{"formula": "rock-salt indium mononitride", "sg": "Fm-3m", "case": "+0.75% biaxial strain in the (001) plane", "xc": "SevenNet-0 (machine-learned potential)", "volume [Å³/atom]": 13.2, "observed": "unstrained InN (P63mc): volume 15.39 Å³/atom (diffraction)"}
{"formula": "Co-Al compound CoAl3", "sg": "P4/mmm", "xc": "DFT (PBE)", "volume [Å³/atom]": 14.2}
{"formula": "Sn4S5Se3", "sg": "Cm", "case": "+1.5% uniaxial strain along [010]", "xc": "PBE+D3(BJ)", "volume [Å³/atom]": 23.8}
{"formula": "SiSn", "sg": "P-3m1", "xc": "PET-OMAD-S (machine-learned potential)", "volume [Å³/atom]": 26.5}
{"formula": "Pt2SSe3", "sg": "P21/m", "case": "-1.5% uniaxial strain along [001]", "xc": "GFN1-xTB (tight binding)", "remark": "doubtful: it relaxed to a cell whose proportions differ from the given one's by over 8%", "volume [Å³/atom]": 19.0}
{"formula": "SiO2", "sg": "P1", "case": "+0.5% biaxial strain in the (001) plane", "xc": "non-SCC DFTB (tight binding)", "volume [Å³/atom]": 16.3, "observed": "unstrained SiO2 (P1): volume 14.74 Å³/atom (diffraction)"}
{"formula": "TiW2NbC4", "sg": "Pmm2", "case": "at 15 GPa", "xc": "LAK", "volume [Å³/atom]": 10.6}
{"formula": "rock-salt hafnium(III) nitride", "xc": "PET-MAD-S 1.6 (machine-learned potential)", "volume [Å³/atom]": 11.6, "observed": "volume 11.53 Å³/atom (diffraction)"}
{"formula": "W2Nb2Si3Ge", "sg": "Pmm2", "xc": "BLYP", "remark": "doubtful: it relaxed to a cell whose proportions differ from the given one's by over 8%", "volume [Å³/atom]": 16.8}
{"formula": "InTe", "sg": "P-6m2", "case": "-0.75% biaxial strain in the (0001) plane", "xc": "PBE+D3(BJ)", "volume [Å³/atom]": 34.4, "observed": "unstrained InTe (Fm-3m): volume 29.22 Å³/atom (diffraction)"}
{"formula": "AuHgH3", "sg": "Pm-3m", "xc": "r2SCAN meta-GGA", "volume [Å³/atom]": 11.6}
{"formula": "Ge3SiO8", "sg": "C2/m", "case": "-2.4% uniaxial strain along [100]", "xc": "PBEsol+D3", "volume [Å³/atom]": 9.0}
{"formula": "WMoS2Se2", "sg": "P3m1", "case": "+2.4% biaxial strain in the (0001) plane", "xc": "rev-vdW-DF2", "volume [Å³/atom]": 20.1}
{"formula": "lithium superoxide", "sg": "Fd-3m", "xc": "DFT (PBE)", "volume [Å³/atom]": 16.3, "observed": "LiO2 (Fm-3m): volume 8.59 Å³/atom (diffraction)"}
{"formula": "V2B3", "sg": "Cmcm", "xc": "r2SCAN meta-GGA", "volume [Å³/atom]": 8.2, "observed": "volume 8.41 Å³/atom (diffraction)"}
{"formula": "CuSbC2O6", "sg": "R-3", "case": "at 4.5 GPa", "xc": "PET-MAD-S 1.6 (machine-learned potential)", "volume [Å³/atom]": 10.7}
{"formula": "In3Cu5O4", "sg": "Cm", "case": "at 3 GPa", "xc": "MACE-MPA-0 (machine-learned potential)", "volume [Å³/atom]": 15.7}
{"formula": "orthorhombic GeS", "sg": "Pnma", "case": "+2% biaxial strain in the (100) plane", "xc": "rev-vdW-DF2", "volume [Å³/atom]": 21.5, "observed": "unstrained GeS (Pnma): volume 20.48 Å³/atom (diffraction)"}
{"formula": "CdZn5S3Se3", "sg": "Cm", "case": "-1.5% biaxial strain in the (001) plane", "xc": "Stillinger-Weber (force field)", "volume [Å³/atom]": 21.8}
{"formula": "neodymium ferrite", "sg": "Pm-3m", "case": "at 5 GPa", "xc": "DFT (PBEsol)", "remark": "not the ground state", "volume [Å³/atom]": 10.4, "observed": "NdFeO3 (Pnma) at ambient pressure: volume 11.82 Å³/atom (293 K, diffraction)"}
{"formula": "GeSSe", "sg": "Cc", "case": "-3% uniaxial strain along [001]", "xc": "DFT (PBE)", "volume [Å³/atom]": 27.2}
{"formula": "CuInSSe", "sg": "R3m", "case": "-1% uniaxial strain along [11-20]", "xc": "PET-MAD-S 1.6 (machine-learned potential)", "volume [Å³/atom]": 22.6}
{"formula": "Mo3ReS5Se3", "sg": "P3m1", "xc": "optB88-vdW", "volume [Å³/atom]": 19.5}
{"formula": "Ca2TiPtO6", "sg": "C2/m", "xc": "DFT (PBE)", "volume [Å³/atom]": 11.6}
{"formula": "cobalt aluminum oxide (CoAlO3)", "sg": "R-3", "case": "at 6 GPa", "xc": "DFT (PBEsol)", "volume [Å³/atom]": 8.3}
{"formula": "Fe-Ir-Ni compound Fe2IrNi5", "sg": "I4/mmm", "case": "at 4 GPa", "xc": "SevenNet-0 (machine-learned potential)", "volume [Å³/atom]": 11.3}
{"formula": "Ni-Fe compound Ni3Fe", "sg": "Pmmn", "xc": "MACE-MPA-0 (machine-learned potential)", "volume [Å³/atom]": 11.1, "observed": "Ni3Fe (Pm-3m): volume 11.14 Å³/atom (diffraction)"}
{"formula": "YAlO3", "sg": "R-3", "case": "at 4 GPa", "xc": "AM05", "volume [Å³/atom]": 11.0, "observed": "YAlO3 (P63/mmc) at ambient pressure: volume 12.34 Å³/atom (diffraction)"}
{"formula": "sodium lithium hydride (NaLi3H4)", "sg": "Pmmm", "xc": "PET-OMat-S (machine-learned potential)", "volume [Å³/atom]": 9.6}
{"formula": "copper zinc tin sulphide", "sg": "I-42m", "xc": "DFT (PBE)", "volume [Å³/atom]": 20.5, "observed": "Cu2ZnSnS4 (I-4): volume 20.02 Å³/atom (293 K, diffraction)"}
{"formula": "W2SSe3", "sg": "P2/m", "case": "+1% biaxial strain in the (001) plane", "xc": "MACE-MPA-0+D3(BJ) (machine-learned potential)", "volume [Å³/atom]": 20.1}
{"formula": "Zn4S3Se", "sg": "Pm", "xc": "DFT (PBEsol)", "volume [Å³/atom]": 20.0}